First-principles data

- orthorhombic AlInS2 (space group No. 46): r²SCAN+rVV10 volume 23.4 Å³/atom
- NiAs-type AlP (space group No. 194), -2.25% biaxial strain in the (11-20) plane: GFN1-xTB (tight binding) volume 17.2 Å³/atom
- B2AsBi (space group R3m), +2% uniaxial strain along [11-20]: r2SCAN meta-GGA volume 17.3 Å³/atom
- tetragonal VTl2Cl5Br (space group No. 107): PET-OMat-S (machine-learned potential) volume 28.3 Å³/atom
- tetragonal AgZr2Hf (space group No. 123), +2% biaxial strain in the (110) plane: r2SCAN meta-GGA volume 21.7 Å³/atom
- cubic RuPrNaH6 (space group No. 216): SCAN+rVV10 volume 10.1 Å³/atom
- monoclinic HfSr2H8 (space group No. 12): MACE-MPA-0 (machine-learned potential) volume 12.6 Å³/atom
- tetragonal Zn3Ni4Mg (space group No. 123): r2SCAN meta-GGA volume 12.0 Å³/atom
- BaAl4O7 (space group C2/c), +2.4% uniaxial strain along [001]: MACE-MPA-0 (machine-learned potential) volume 14.5 Å³/atom
- rhombohedral Al2YLaO6 (space group No. 155): r2SCAN meta-GGA volume 10.5 Å³/atom
- β-MgMoO4 (space group C2/m): r2SCAN meta-GGA volume 13.3 Å³/atom; vs experiment: volume = 13.23 Å³/atom (293 K, diffraction)
- Li2CdGeSe2Te2 (space group Aem2): GGA-PBEsol volume 27.4 Å³/atom